DFT-HSE06 run on Rb2HgBi (space group Cmcm) finished: ΔHf = -0.27 eV atom⁻¹
PBEsol+DMFT run on Al3RhSc3Si2 (space group P-62m) finished: largest local d moment surviving at long times in the paramagnet = 0.000 μ_B, max. instantaneous d moment = 1.139 μ_B, quasiparticle mass enhancement = 1.010
MS0 run on MoRu (space group Pm-3m) finished: density of states within about 0.2 eV of the Fermi energy = 1.312 states/eV per atom, Fermi-surface average of vF = 4.688 10⁵ m/s, spin polarization near the Fermi level = 23.91 %, maximum atom-resolved spin moment = 0.563 μ_B
DFT-PBEsol run on YPd2Al3 (space group P6/mmm) (remark: without LO-TO splitting) finished: ω_max(Γ) = 462 cm^-1
AM05 run on CaGeIn4Se8 (space group R3m), on the lattice of CaGeIn4S8 (remark: doubtful: a control may not isolate what it is meant to, or may not be quite as described) finished: theoretical Eg = 0.00 eV
GW (G0W0@r2SCAN) run on SnTi2GeO8 (space group Cmmm) finished: theoretical Eg = 3.19 eV
DFT-PBEsol run on Ag3PS2Te2 (space group C2) (remark: doubtful) finished: conduction-band effective mass = 0.25 m_e
DFT-HSE06 run on Cs2ThCl4IBr (space group Cm) (remark: without LO-TO splitting) finished: ω_max(Γ) = 285 cm^-1
DFT (LDA) run on ZrNiF6 (space group R-3) finished: theoretical Eg = 1.03 eV
DFT (LDA) run on Pb2P2Te5 (space group P-3m1) finished: arithmetic mean of the Voigt and Reuss shear moduli = 33.58 GPa, E_VRH = 83.03 GPa, C11 = 103.0 GPa, C12 = 22.81 GPa, C13 = 38.70 GPa, C33 = 68.92 GPa
DFT-r2SCAN run on Föppl-structure lithium peroxide, ε_biax = +1.6% in the (0001) plane, all other strains zero finished: theoretical Eg = 2.80 eV; vs experimental value: unstrained LiO (P63/mmc): optical gap 3.0 eV (powder, 295 K, UV/Vis diffuse reflectance)
r2SCANh run on Al3B2P5 (space group Imm2) finished: theoretical Eg = 1.39 eV
SevenNet-0 (machine-learned potential) run on Ta2AgCu5 (space group P4/mmm) finished: lowest optical phonon frequency at Γ (imaginary shown as negative) = 38.14 cm^-1
DFT-r2SCAN run on Zn3ZrTi2 (space group P4/mmm), at the lattice parameters of Ti2NbZn3 (remark: doubtful) finished: room-temperature resistivity = 22.7 μΩ-cm
r2SCAN+rVV10 run on InB3As4 (space group Cm) (remark: doubtful: it includes the strain energy of another functional's geometry) finished: ΔHf = 0.11 eV atom⁻¹
DFT-PBEsol run on SrAl4O7 (space group C2/c) finished: static dielectric constant ε0 = 8.3